formula  space group  theory  mean atomic volume [Å³/atom]  experiment
GdCd4O(BO3)3  Cm  r²SCAN  12.0  volume = 12.04 Å³/atom (293 K, diffraction)
AuCu3-type LuPt3  -  LDA  15.9  volume = 16.33 Å³/atom (diffraction)
Cs2CdGe3Se8  P2_12_12_1  LAK  33.7  volume = 31.10 Å³/atom (293 K, diffraction)
chalcopyrite cadmium tin diarsenide  I-42d  revPBE+D3  27.8  -
t-sodium tetrathiophosphate  -  LDA  19.7  volume = 21.44 Å³/atom (300 K, diffraction)
α′-NaV2O5  -  r2SCAN+D4  11.9  volume = 12.25 Å³/atom (295 K, diffraction)
SrGa2O4 (strontium gallate)  P2_1/c  HSEsol  14.0  volume = 14.42 Å³/atom (diffraction)
Ti3SiC2 (titanium carbosilicide)  P6_3/mmc  LAK  12.2  volume = 11.89 Å³/atom (diffraction)